Simulation summary

crystal & symmetry & system & functional & remark & result & lab value \\
\hline
VPd₃ & Fmmm & - & HSE03 & doubtful & volume 15.0 Å³ per atom & VPd3 (I4/mmm): volume 14.34 Å³/atom (diffraction) \\
ScSnTe & P4/nmm & at 4 GPa & GGA-PBEsol & - & volume 23.0 Å³ per atom & - \\
Cs₂SnCl₂I₂ & I4/mmm & (100) plane strained biaxially by +1.6% & DFT-LDA & - & lowest optical phonon at the zone centre (negative if imaginary) 25.87 cm⁻¹ & - \\
Rb₂LiBi & Cmcm & - & GGA-PBEsol & - & energy of formation -0.42 eV per atom & - \\
Mg2STe & P3m1 & -2% uniaxial strain along [0001] & r2SCAN meta-GGA & without LO-TO splitting & top optical phonon 375 cm⁻¹ & - \\
Ca₂NbO₄ & I4/mmm & - & GGA-PBEsol & - & lowest optical phonon at the zone centre (negative if imaginary) -63.99 cm⁻¹ & - \\
CsK₂Br₃ & P3̄m1 & - & N12 & - & mean electron mass 0.39 electron masses & - \\
BaNi₂Sn₂O₇ & I4/mmm & - & MS0 & not the ground state & largest spin moment on one atom 1.725 μB & - \\
NaLiCdO₂ & C2/m & - & GGA-PBEsol & - & volume 12.9 Å³ per atom & - \\
RhPt₂Cu & Pmmm & - & r2SCAN meta-GGA & - & calculated band gap 0.00 eV & - \\
Zr₂NbVN₄ & P3m1 & - & r2SCAN meta-GGA & - & resistivity from phonons at 300 K (in the basal plane) 95.87 μΩ cm; resistivity from phonons at 300 K (along c) 75.97 μΩ cm; electron-phonon coupling constant λ 0.806; electrons' mean free path at 300 K 2.749 nm & - \\
CoFI & P21/m & - & HISS & - & largest spin moment on one atom 2.656 μB & - \\
niggliite (PtSn) & - & (112̄0) plane strained biaxially by +0.8% & DFT-LDA & - & density of states within about 0.2 eV of the Fermi level 0.389 states/eV per atom; mean Fermi velocity 9.244 10⁵ m/s & - \\
BaGa₂Te₄ & P4/nbm & - & HISS & - & mean electron mass 0.24 electron masses & - \\
HgAs₂O₆ & P3̄1m & - & DFT-LDA & - & volume 11.4 Å³ per atom & volume 11.28 Å³/atom (293 K, diffraction) \\
Zr₂Al₃ & P4/m & - & r2SCAN meta-GGA & - & resistivity at 300 K 32.9 μΩ cm & - \\